Calculated properties

PET-OMat-S+D3(BJ) (machine-learned potential) gives C [Fd-3m] (-0.75% biaxial strain in the (111) plane) a mean atomic volume of 5.6 A^3/atom. Measurements on unstrained C (Fd-3m) find a volume of 5.67 Å³/atom (diffraction).